Calculated properties

| compound | symmetry | case | functional | remark | result | measured |
|---|---|---|---|---|---|---|
| Ag2B2TeS2Se | C2 | - | PBEsol | - | average volume per atom 17.9 Å³/atom | - |
| Mg<sub>2</sub>S<sub>3</sub>TeZn<sub>2</sub> | #160 | - | SevenNet-l3i5 (machine-learned potential) | - | lowest zone-centre optic mode frequency (negative when imaginary) 30.75 cm-1 | - |
| KGeO6I | P312 | -1.2% uniaxial strain along [1-100] | optB86b-vdW | - | strain-induced change in total energy 0.979 meV atom⁻¹; σ<sub>uniaxial</sub> (tensile > 0) -1.642 GPa | - |
| SZr | #129 | - | WC | - | calculated energy gap 0.00 eV | SZr (NaCl type, Fm-3m): band gap = 0 eV (a metal, no gap) |
| Cu<sub>2</sub>GeP<sub>4</sub>Sn | #82 | - | MACE-MPA-0 (machine-learned potential) | - | ΔE<sub>f</sub> -0.04 eV atom⁻¹ | - |
| F<sub>6</sub>NiTl | #148 | - | PBEsol+U | - | net magnetic moment μ 0.12 μB/atom | - |
| MgAgGaSe3 | Cm | - | PET-MAD-S 1.6 (machine-learned potential) | - | lowest zone-centre optic mode frequency (negative when imaginary) 39.60 cm-1; orientation-averaged phonon thermal conductivity at 300 K 2.214 W/m-K; orientation-averaged phonon thermal conductivity at 300 K for isotopically pure material 2.237 W/m-K | - |
| BaZnGa | P63/mmc | on the lattice of SrZnGa | HSE06 | doubtful: it relaxed to a cell whose proportions differ from the given one's by over 8% | average DOS within approximately ±0.2 eV of the Fermi level 0.686 states/eV per atom | - |
| As<sub>2</sub>In<sub>3</sub>N | #156 | uniaxial [0001] strain of +3%, laterally clamped | HSE06 | - | average DOS within approximately ±0.2 eV of the Fermi level 0.104 states/eV per atom | - |
| In2BP3 | I-4m2 | +3% uniaxial strain along [001] | r2SCAN | - | lowest zone-centre optic mode frequency (negative when imaginary) 58.47 cm-1; orientation-averaged phonon thermal conductivity at 300 K 14.68 W/m-K; basal-plane (⊥ c) lattice thermal conductivity at T = 300 K 15.57 W/m-K; orientation-averaged phonon thermal conductivity at 300 K for isotopically pure material 14.75 W/m-K | - |
| LiMgAs | F-43m | - | r2SCAN | - | lattice parameter along the a axis 6.157 Å; crystallographic density D<sub>x</sub> 3.021 g/cm3; mean nearest-neighbour distance 2.666 Å | a = 6.181 Å (MgAgAs type) |
| O<sub>10</sub>SbTaV<sub>2</sub> | #38 | - | HSE06 | - | calculated energy gap 3.12 eV | - |
| Si<sub>6</sub>Ta<sub>2</sub>W | #21 | - | r2SCAN-L | - | average DOS within approximately ±0.2 eV of the Fermi level 0.266 states/eV per atom | - |
| Au<sub>2</sub>BaY | #123 | in the BaCaAu<sub>2</sub> lattice | r2SCAN | - | calculated energy gap 0.00 eV | - |
| Cl<sub>4</sub>K<sub>2</sub>S | #139 | - | SevenNet-l3i5 (machine-learned potential) | - | average volume per atom 30.5 Å³/atom | - |
| Mn3Ir | Pm-3m | - | optB88-vdW | - | average DOS within approximately ±0.2 eV of the Fermi level 1.437 states/eV per atom; average v<sub>F</sub> 3.406 10⁵ m/s; DOS spin polarization near E<sub>F</sub> 7.36 %; highest spin moment of any atom 0.235 μB | Mn3Ir (L12 (AuCu3 type), Pm-3m): ordered moment = 2.6 μB (for Mn) |
| HgCd4Se5 | I-4 | - | r2SCAN | - | average volume per atom 29.0 Å³/atom | - |
| Au<sub>2</sub>In | #227 | - | WC | without LO-TO splitting | top zone-centre optical mode 231 cm-1 | - |
| BO<sub>4</sub>V | #141 | in the BTaO<sub>4</sub> lattice | HSE06 | - | calculated energy gap 1.97 eV | - |
| La4SnSeS2 | I-4m2 | - | PBEsol | - | average volume per atom 27.6 Å³/atom | - |
| Au<sub>4</sub>GaHf<sub>4</sub>In<sub>3</sub> | #215 | - | HSE12 | - | calculated energy gap 0.75 eV | - |
| orthorhombic Br<sub>3</sub>CsPb | - | uniaxial [100] strain of -1.2% | PBEsol | - | average volume per atom 36.6 Å³/atom | unstrained Br3CsPb (Pnma): volume = 39.66 Å³/atom (293 K, diffraction) |
| HfNb2VC4 | I4/mmm | - | PET-MAD-S 1.6 (machine-learned potential) | - | ΔE<sub>f</sub> -0.73 eV atom⁻¹ | - |
| HfNiSi<sub>2</sub> | #129 | - | WC | - | calculated energy gap 0.00 eV | - |
| AlMgNi<sub>2</sub> | #123 | - | AM05 | - | Debye characteristic temperature from elastic data 454.2 K | - |
| Zr2S | P-3m1 | - | PET-MAD-S 1.6 (machine-learned potential) | - | average volume per atom 20.3 Å³/atom | - |
| Y3Ru2Au | P4/mmm | - | WC | - | calculated energy gap 0.00 eV | - |
| C<sub>6</sub>MgN<sub>6</sub>O<sub>6</sub>Sr<sub>2</sub> | #148 | - | PBEsol | - | static relative permittivity 8.8 | - |
| PtTe5 | P2/m | +2.25% shear strain between [010] and [100] | r2SCAN | - | lowest zone-centre optic mode frequency (negative when imaginary) 36.97 cm-1 | - |
| D022 TaAl3 | I4/mmm | -1.5% biaxial strain in the (100) plane | PBEsol+SOC | without LO-TO splitting | top zone-centre optical mode 369 cm-1 | - |
| O<sub>8</sub>Sn<sub>3</sub>V | #71 | - | HSEsol | - | highest spin moment of any atom 0.879 μB | - |
| Ag<sub>4</sub>Br<sub>5</sub>Na | #139 | +0.8% biaxial strain parallel to (001) | r2SCAN | - | average volume per atom 24.7 Å³/atom | - |